Simulation summary

With DFT-r2SCAN, we obtain for Ti2TlC (space group P4/nmm) a maximum local magnetic moment of 0.42 μ_B, a Js of 0.00 T, a magnitude of the spin polarization at the Fermi level of 0.00 % and a FM stabilisation energy against the most favourable competing order of -18 meV per magnetic atom. Calculations on NbSiO4 (space group I41/amd) with DFT-HSE06 yield a maximum local magnetic moment of 0.56 μ_B, a Js of 0.00 T and a FM stabilisation energy against the most favourable competing order of -15 meV per magnetic atom. With DFT-r2SCAN, we obtain for trigonal MgCrTe2 (magnesium chromium telluride) (space group P-3m1) a maximum local magnetic moment of 3.82 μ_B, a Js of 0.47 T, a magnitude of the spin polarization at the Fermi level of 100 % and a FM stabilisation energy against the most favourable competing order of 34.5 meV per magnetic atom. With r²SCAN+U, we obtain for triclinic CuNiF6 (copper nickel fluoride) (space group P-1) a maximum local magnetic moment of 1.19 μ_B, a Js of 0.14 T and a FM stabilisation energy against the most favourable competing order of -68 meV per magnetic atom. Calculations on trigonal Mn3FeTe4 (manganese iron telluride) (space group P-3m1) with DFT-r2SCAN yield a maximum local magnetic moment of 4.36 μ_B and a Js of 0.06 T. With r²SCAN+U+rVV10, we obtain for tetragonal LiCuO2 (lithium copper oxide) (space group I4_1/amd) a maximum local magnetic moment of 0.82 μ_B, a Js of 0.00 T and a FM stabilisation energy against the most favourable competing order of -182 meV per magnetic atom. Calculations on monoclinic CsK3Fe4Si4O16 (space group P2_1) with r²SCAN+U+rVV10 yield a maximum local magnetic moment of 3.83 μ_B, a Js of 0.00 T and a FM stabilisation energy against the most favourable competing order of -6 meV per magnetic atom. With r²SCAN+rVV10, we obtain for Sr2HgSbO6 (space group C2/m) (remark: the magnetic order is undecided) a maximum local magnetic moment of 0.20 μ_B and a Js of 0.00 T. Calculations on cubic Ni-Pd-Cu compound NiPd3Cu4 (space group Im-3m) with DFT-r2SCAN yield a maximum local magnetic moment of 0.79 μ_B, a Js of 0.09 T, a magnitude of the spin polarization at the Fermi level of 51 % and a FM stabilisation energy against the most favourable competing order of 11 meV per magnetic atom. With r²SCAN+U, we obtain for tetragonal CrNbO4 (chromium niobium oxide) (space group I4_1md) a maximum local magnetic moment of 2.41 μ_B, a Js of 0.00 T and a FM stabilisation energy against the most favourable competing order of -1 meV per magnetic atom. With DFT-r2SCAN, we obtain for tetragonal Rh4Pd4Ge (rhodium palladium germanide) (space group I4/mmm) (remark: the magnetic order is undecided) a maximum local magnetic moment of 0.37 μ_B, a Js of 0.16 T, a magnitude of the spin polarization at the Fermi level of 2 % and a FM stabilisation energy against the most favourable competing order of 0.0 meV per magnetic atom. Calculations on cubic Cd3MnO4 (cadmium manganese oxide) (space group Pm-3m) with r²SCAN+U yield a maximum local magnetic moment of 4.38 μ_B, a Js of 0.00 T and a FM stabilisation energy against the most favourable competing order of -17 meV per magnetic atom. With r²SCAN+U, we obtain for CaNiO2 (space group R-3m) a maximum local magnetic moment of 1.70 μ_B, a Js of 0.00 T and a FM stabilisation energy against the most favourable competing order of -1 meV per magnetic atom. Calculations on cubic K8ScS4 (potassium scandium sulfide) (space group F-43m) with r²SCAN+rVV10 (remark: the magnetic order is undecided) yield a maximum local magnetic moment of 0.02 μ_B, a Js of 0.02 T and a magnitude of the spin polarization at the Fermi level of 55 %. With r²SCAN+U, we obtain for triclinic LaCu3FeHfTi2O12 (space group P-1) a maximum local magnetic moment of 3.98 μ_B, a Js of 0.11 T and a FM stabilisation energy against the most favourable competing order of -22 meV per magnetic atom. Calculations on triclinic CrSiS3 (space group P-1) with r²SCAN+rVV10 yield a maximum local magnetic moment of 3.32 μ_B, a Js of 0.00 T and a FM stabilisation energy against the most favourable competing order of -31 meV per magnetic atom. Calculations on tetragonal Cs2Cu5NiSe6 (cesium copper nickel selenide) (space group P-4m2) with DFT-r2SCAN yield a maximum local magnetic moment of 1.02 μ_B, a Js of 0.00 T, a magnitude of the spin polarization at the Fermi level of 0.00 % and a FM stabilisation energy against the most favourable competing order of -4 meV per magnetic atom. With r²SCAN+U, we obtain for MnTiO3 (space group Pnma) a maximum local magnetic moment of 4.18 μ_B, a Js of 0.00 T and a FM stabilisation energy against the most favourable competing order of -19 meV per magnetic atom. Experimentally, MnTiO3 (R-3) has an ordered moment of 4.55 μB (powder, for Mn, 4.2 K, neutron diffraction). With DFT-r2SCAN, we obtain for TiVO4 (space group Aem2) (remark: the magnetic order is undecided) a maximum local magnetic moment of 0.74 μ_B, a Js of 0.17 T and a FM stabilisation energy against the most favourable competing order of 0.0 meV per magnetic atom. With DFT-r2SCAN, we obtain for triclinic MnCoP8 (manganese cobalt phosphide) (space group P-1) a maximum local magnetic moment of 0.79 μ_B, a Js of 0.00 T and a magnitude of the spin polarization at the Fermi level of 96 %. With DFT-r2SCAN, we obtain for TiAuAl (space group P63/mmc) a maximum local magnetic moment of 0.81 μ_B, a Js of 0.00 T, a magnitude of the spin polarization at the Fermi level of 0.00 % and a FM stabilisation energy against the most favourable competing order of -13 meV per magnetic atom. With r²SCAN+rVV10, we obtain for monoclinic CuMgPtO4 (copper magnesium platinum oxide) (space group P2/m) a maximum local magnetic moment of 0.61 μ_B, a Js of 0.00 T and a FM stabilisation energy against the most favourable competing order of -7.6 meV per magnetic atom. Calculations on AgMnVO5 (space group Pbam) with r²SCAN+U yield a maximum local magnetic moment of 2.63 μ_B, a Js of 0.00 T and a FM stabilisation energy against the most favourable competing order of -8 meV per magnetic atom. Calculations on WBO3 (space group P6322) with r²SCAN+U yield a maximum local magnetic moment of 1.58 μ_B, a Js of 0.00 T and a FM stabilisation energy against the most favourable competing order of -5 meV per magnetic atom. Calculations on tetragonal Ni-Pd compound Ni2Pd3 (space group I4/mmm) with DFT-r2SCAN yield a maximum local magnetic moment of 1.03 μ_B, a Js of 0.51 T, a magnitude of the spin polarization at the Fermi level of 77 % and a FM stabilisation energy against the most favourable competing order of 10 meV per magnetic atom. Calculations on cubic Ba3LaV4O12 (barium lanthanum vanadium oxide) (space group Im-3m) with DFT-r2SCAN yield a maximum local magnetic moment of 0.95 μ_B, a Js of 0.00 T, a magnitude of the spin polarization at the Fermi level of 0.00 % and a FM stabilisation energy against the most favourable competing order of -18 meV per magnetic atom. Calculations on monoclinic Ti5VC3N3 (space group C2/m) with DFT-r2SCAN (remark: the magnetic order is undecided) yield a maximum local magnetic moment of 0.52 μ_B, a Js of 0.00 T, a magnitude of the spin polarization at the Fermi level of 0.00 % and a FM stabilisation energy against the most favourable competing order of -7 meV per magnetic atom. With r²SCAN+U, we obtain for KCoMn2O6 (space group C2/m) (remark: the magnetic order is undecided) a maximum local magnetic moment of 2.66 μ_B, a Js of 0.52 T and a FM stabilisation energy against the most favourable competing order of 0.0 meV per magnetic atom. With r²SCAN+U, we obtain for orthorhombic Cu2MnTi2O8 (copper manganese titanium oxide) (space group Pmn2_1) a maximum local magnetic moment of 2.60 μ_B, a Js of 0.08 T and a FM stabilisation energy against the most favourable competing order of -18 meV per magnetic atom. Calculations on Ca2N (space group Pbcn) with DFT-r2SCAN (remark: the magnetic order is undecided) yield a maximum local magnetic moment of 0.13 μ_B, a Js of 0.16 T and a magnitude of the spin polarization at the Fermi level of 55 %. With DFT-r2SCAN, we obtain for L12 Fe3Pt (space group Pm-3m) a maximum local magnetic moment of 3.11 μ_B, a Js of 2.08 T, a magnitude of the spin polarization at the Fermi level of 77 % and a FM stabilisation energy against the most favourable competing order of 118 meV per magnetic atom. In experiments on it, the ordered moment is 2.7 μB (ordered fcc, for Fe) and the saturation moment per atom is 2.24 μB (Cu3Au type, 0 K, ordered state). Calculations on Ni11Ge2O16 (space group P-1) with r²SCAN+U (remark: the magnetic order is undecided) yield a maximum local magnetic moment of 1.70 μ_B, a Js of 0.50 T and a FM stabilisation energy against the most favourable competing order of -38 meV per magnetic atom.